Computed values

crystal, space group, system, method, intraband plasma energy ħω_p [eV], observed
hexagonal SrPa2Pt3P3, P-6m2, "wavelength: 633, thickness: 10", "r2SCAN, from the optical spectrum", 1.35, -
tetragonal BaMg2In2, I4/mmm, -, "r2SCAN+rVV10, from the optical spectrum", 4.63, -
C16 Zr2Rh, -, -, "r2SCAN+rVV10, from the optical spectrum", 3.67, -
rhombohedral NaPo6Te2, R-3, -, "r2SCAN, from the optical spectrum", 3.68, -
monoclinic tetratitanium heptoxide, C2/m, -, "r2SCAN+rVV10, from the optical spectrum", 2.19, -
NbSe2, C2/m, -, "r2SCAN, from the optical spectrum", 2.49, "NbSe2 (P63/mmc): plasma energy = 2.71 eV (in the basal plane, from the integrated optical conductivity, on a single crystal)"
hexagonal scandium monotelluride, P6_3/mmc, -, "r2SCAN, from the optical spectrum", 2.31, -
NaHfSe2, R-3m, -, "r2SCAN+rVV10, from the optical spectrum", 4.00, -
cubic TlMoO3, Pm-3m, -, "r2SCAN, from the optical spectrum", 4.88, -
orthorhombic Ca4In2N, Cmmm, -, "r2SCAN+rVV10, from the optical spectrum", 2.62, -
SnTe, Pm-3m, -, "r2SCAN, from the optical spectrum", 6.38, -
AuCu3-type YPd3, -, -, "r2SCAN, from the optical spectrum", 4.73, -
NaAuSb, F-43m, -, "r2SCAN, from the optical spectrum", 5.40, -
hexagonal BaPtAs, P6_3/mmc, -, "r2SCAN, from the optical spectrum", 4.41, -
tetragonal SrAlSi3, I4mm, "wavelength: 300, thickness: 10", "PBEsol, from the optical spectrum", 6.50, -
monoclinic PdPtTe4, P2/m, -, "r2SCAN+rVV10, from the optical spectrum", 4.42, -